Within DFT (PBE), ordered Mg0.5Cd0.25Zn0.25O [P3m1] (ordered, space group P3m1, 20% unlike pairs) is found to have a V/N of 13 Å³/atom.
Within HSE06@PBE, ordered Ge0.625Si0.375 [Pmm2] (under uniaxial strain of +0.75% in the [100] direction) is found to have a calculated E_gap of 1.0 eV.
high-temperature tetragonal NbPO5 (-3% (001) biaxial strain) was studied in RPBE, where its calculated lowest direct bandgap equals 3.594 eV.
Within DFT (PBE), TiVGe2Si2 [F222] (+1.6% uniaxial strain along [100]) is found to have a distance from silicon to the furthest atom in its first coordination sphere of 2.844 Å and a mean ε_trans of -0.244 %.
PbSi3C2Ge2 [Amm2] was studied in MS2 (remark: doubtful: it includes the strain energy of another functional's geometry), where its heat of formation equals 0.6 eV/atom.
YSc2GaN4 [P4/mmm] (+0.75% (001) biaxial strain) was studied in DFT (PBE), where its lattice constant a equals 3.317 Å, its c equals 8.912 Å, its mass density equals 5.159 g/cm^3, its mean nearest-neighbour distance equals 2.139 Å, its shortest Sc nearest-neighbour distance equals 2.075 Å and its distance from scandium to the furthest atom in its first coordination sphere equals 2.381 Å.
Within PBE+D3, ordered SnS1.5Se0.5 [Cm] (-1.5% (100) biaxial strain) is found to have an E_strained − E_unstrained of 4.851 meV/atom and a mean in-plane stress σ_∥ (positive = tensile) of -2.150 GPa.
ordered Ge1.5Si1.5N4 [C2] (+1.5% (100) biaxial strain) was studied in DFT (PBEsol), where its lattice constant a equals 9.363 Å, its lattice parameter b equals 6.740 Å, its c equals 6.678 Å, its mass density equals 4.649 g/cm^3, its mean nearest-neighbour distance equals 1.772 Å and its shortest Ge nearest-neighbour distance equals 1.842 Å.
Within vdW-DF-cx, a sheet of In2SeS (+4.8% uniaxial strain along a shortest lattice vector) is found to have a calculated E_gap of 1.2 eV.
Within DFT (PBE), PtAgRu3 [R3m] is found to have a calculated E_gap of 0.0 eV.
4H-GeC (+2% (0001) biaxial strain, out-of-plane dimension fixed) was studied in GFN1-xTB (tight binding), where its electron band mass equals 0.31 m_e.
Experiment gives PbTiO3 (tetragonal, P4mm) at ambient pressure a highest zone-centre phonon of 794 cm⁻¹ (single crystal, A1(LO3) mode, Raman). Within DFT (PBEsol), cubic PbTiO3 [Pm-3m] (pressurized to 16 GPa) (remark: without LO-TO splitting) is found to have a highest-frequency Γ mode without LO–TO splitting of 591 cm⁻¹.
Within HSE06@PBE, ordered ZnS0.75Te0.25 [Cm] (pressurized to 2 GPa) is found to have a calculated lowest direct bandgap of 1.785 eV.
ZrWTaC3 [P3m1] was studied in DFT (PBEsol), where its near-Fermi-level density of states (DOS, window half-width ≈ 0.2 eV) equals 0.342 states/eV per atom.
CuAl3 [P4/mmm] was studied in EAM (force field), where its V/N equals 14 Å³/atom.
Within SevenNet-0 (machine-learned potential), RuPdIr2Ge4 [Pm] (remark: doubtful: it relaxed to a cell whose proportions differ from the given one's by over 8%) is found to have a minimum optical phonon frequency ω_min at the Γ point (imaginary modes negative) of 47.90 cm⁻¹.
In the lab, La2Ti2O7 (P21) shows a volume of 12.65 Å³/atom (diffraction). Within DFT (PBEsol), La2Ti2O7 [Cmc21] is found to have a V/N of 12 Å³/atom.
Experiment gives CsICl2 (R-3m) a formation enthalpy of -511 kJ/mol (powder, reaction calorimetry with aqueous silver nitrate). CsICl2 [R-3m] was studied in DFT-LDA, where its heat of formation equals -1.4 eV/atom.
As measured, Cu2ZnSnSe4 (I-4) has a formation enthalpy of -392 kJ/mol (calorimetry of direct synthesis from the elements). Within DFT-LDA, Cu2ZnSnSe4 [P4mm] (remark: doubtful: it includes the strain energy of another functional's geometry) is found to have a heat of formation of 0.0 eV/atom.
ordered Sn0.25Ge0.5Si0.25O2 [Cmmm] was studied in SCAN (remark: doubtful: it includes the strain energy of another functional's geometry), where its heat of formation equals -2.1 eV/atom.
As measured, unstrained HfO2 (monoclinic, P21/c) has a smallest direct gap of 5.61 eV (powder, 300 K, diffuse reflectance). Within GW (G₀W₀@LDA), t-HfO2 (+3% (110) biaxial strain, out-of-plane dimension fixed) is found to have a calculated lowest direct bandgap of 6.450 eV.
CdZnO2 [P4/nmm] (on the lattice of GeZnO2) was studied in DFT (PBEsol), where its calculated E_gap equals 0.0 eV.
BaPbHfZrO6 [Pmmm] (+3% biaxial strain in the (001) plane) was studied in DFT (PBEsol), where its lattice constant a equals 4.277 Å, its lattice parameter b equals 5.742 Å, its c equals 6.046 Å, its mass density equals 7.943 g/cm^3, its mean nearest-neighbour distance equals 2.250 Å and its shortest Pb nearest-neighbour distance equals 2.871 Å.
A sheet of MgZnCl4 was studied in DFT (PBEsol), where its calculated E_gap equals 4.4 eV.
Within DFT (r2SCAN), CaCdBe6S8 [P-42m] is found to have a mass density of 2.737 g/cm^3, a mean nearest-neighbour distance of 2.219 Å, a lattice constant a of 5.196 Å, a c of 10.41 Å and an avg. NN distance at the Be site (4 neighbors) of 2.182 Å.
Within DFT (PBEsol), La2NF2Br [P-6m2] is found to have a heat of formation of -3.0 eV/atom.
When EuAl4 (I4/mmm) is measured, the saturation moment per atom is 1.36 μB (tetragonal BaAl4-type, single crystal, in a saturating field, 2 K, magnetisation versus field). Within WC, EuAl4 [I4/mmm] is found to have a magnetic moment per atom of 1.4 μB/atom.
Mn2ZnCuIn8 [P422] was studied in PW91, where its near-Fermi-level density of states (DOS, window half-width ≈ 0.4 eV) equals 0.540 states/eV per atom, its spin polarisation near the Fermi level equals -1.90 % and its maximum local spin moment equals 3.498 μ_B.
TiV3O8 [P2/m] (-0.75% (001) biaxial strain) was studied in DFT (PBEsol), where its lattice constant a equals 4.519 Å, its lattice parameter b equals 2.822 Å, its c equals 9.210 Å, its mass density equals 4.647 g/cm^3, its mean nearest-neighbour distance equals 1.899 Å and its shortest V nearest-neighbour distance equals 1.879 Å.
SbAsP2 [P1] (+4.5% shear strain between [010] and [100]) was studied in PBE+D3(BJ), where its minimum optical phonon frequency ω_min at the Γ point (imaginary modes negative) equals 87.56 cm⁻¹.
ordered AlTe0.25Se0.5S0.25 [P3m1] (+2.25% shear deformation between [1-100] and [11-20]) was studied in PBE+D3(BJ), where its direction-averaged hole mass m_h (harmonic mean) equals 0.311 m_e, its E_strained − E_unstrained equals 1.329 meV/atom and its shearing stress (τ) equals 0.753 GPa.
Experimentally, SnSe2 (phase not stated) has a smallest direct gap of 1.97 eV (single crystal, 77 K, allowed direct transitions, n-type, optical absorption). Within HSE06@PBE, SnSe2 [I-42d] (lattice fixed to that of GeSe2) is found to have a calculated lowest direct bandgap of 1.872 eV.